Computed values

Within DFT (r2SCAN), Na2CdGeO4 (I-42m) is found to have a volume of 14.4 Å³ per atom.
Within hybrid DFT (HSE06), SrSiN2 (P21/c) is found to have a theoretical energy band gap of 4.07 eV. Experiment gives it an optical gap of 4.2 eV (roughly, at an unstated temperature).